Simulation summary

Within optB88-vdW, MgGeO3 [P21/m] (remark: doubtful: it includes the strain energy of another functional's geometry) is found to have a formation energy of -2.20 eV per atom. As measured, MgGeO3 (phase not stated) has a formation enthalpy of -2.5046 eV/atom (298 K).

the Mo-Co compound MoCo7 [P-6m2] was studied in HSE06 (remark: doubtful: the run may have ended in a false, metastable or unconverged electronic or spin state), where its formation energy equals 0.09 eV per atom.

the Mn-Ni-Ga compound MnNi2Ga [P4/mmm] was studied in r²SCAN (remark: doubtful: it relaxed to a cell whose proportions differ from the given one's by over 8%), where its formation energy equals -0.37 eV per atom. Measurements on MnNi2Ga (Fm-3m) find a formation enthalpy of -119.2 kJ/mol (298 K, direct reaction calorimetry).

MoV2C [Cmcm] was studied in MACE-MPA-0 (machine-learned potential), where its formation energy equals -0.22 eV per atom.

Within PBEsol, the barium titanium indium oxide BaTi2InO6 [Cm] is found to have a formation energy of -2.65 eV per atom.

the Co-Pt compound CoPt3 [Pm-3m] was studied in HSE06, where its formation energy equals -0.39 eV per atom.

Sc2Y2GaN5 [R-3m] was studied in r²SCAN, where its formation energy equals -1.61 eV per atom.

AgBi2PSe2 [I-4m2] was studied in r²SCAN, where its formation energy equals 0.03 eV per atom.

Within HSE06, the Fe-Pt-Ni compound Fe5Pt4Ni [P4/mmm] is found to have a formation energy of -0.47 eV per atom.

Within PET-OMat-S (machine-learned potential), half-Heusler TiCoSb is found to have a formation energy of -0.66 eV per atom.

the manganese copper nickel selenide Mn2CuNiSe4 [P-42m] was studied in PBEsol, where its formation energy equals -0.25 eV per atom.

Pb5Mg2Se2Te5 [R3m] was studied in MACE-MPA-0 (machine-learned potential), where its formation energy equals -0.58 eV per atom.